First-principles data

Calculations on Ca2MgSnN (P4/mmm) with r2SCAN+rVV10 yield a theoretical band-gap energy of 0.00 eV.

With DD-r2SCANH with spin-orbit coupling, we obtain for lithium magnesium germanate (No. 20) a theoretical band-gap energy of 7.93 eV. In experiments on Li2MgGeO4 (orthorhombic Pmn2_1, Pmn21), the band gap is 5.47 eV (powder, 300 K, diffuse reflectance spectroscopy).